First-principles data

r2SCAN predicts that the (101) face of Ni2LaP2 in I4/mmm (no spin) has a surface energy of 1.15 J/m².
HSE06 gives Mo12InGd7O48 in Cm a calculated energy gap of 5.02 eV.
HSE06 gives ZrSbSe in C2/m a calculated energy gap of 0.00 eV.
r2SCAN predicts that HgAg17Pt9 in R3m has a calculated energy gap of 0.00 eV.
Experiment gives Cu3SbS3 (I-43m) a volume of 19.51 Å³/atom (diffraction). r2SCAN predicts that gamma-Cu3SbS3 has an atomic volume of 19.1 Å3/atom.
r2SCAN+rVV10 predicts that ThSbSe in P4/nmm has a surface energy γ of the lowest-energy face in its most stable termination of 0.52 J/m² and a work function of the most stable termination of the lowest-energy surface of 5.15 eV.
HSE06 gives VHfO4 in P2/c (remark: the magnetic order is undecided) a total magnetic moment per atom of 0.00 μB per atom.
r2SCAN+rVV10 gives Ca2Ba2P3 in C2/m a total magnetic moment per atom of 0.00 μB per atom.
the study of doping limits (r2SCAN, against HSE06's band edges) predicts that Ag2BaTe2 in Pnma has an n-type doping limit below the conduction band minimum of 0.779 eV and a p-type pinning energy relative to the VBM of -0.33 eV.
r2SCAN gives BaSb2B2O7 in R32 an atomic volume of 13.8 Å3/atom.
r2SCAN predicts that Sc16Ge15SiO56 in R-3m has an enthalpy of formation of -2.81 eV/atom.
r2SCAN gives GaCdAgTe3 in Cm a D_calc of 5.77 g/cm^3, a decomposition energy (negative if stable) of 22 meV per atom and a cohesive energy of the solid of 2.66 eV/atom.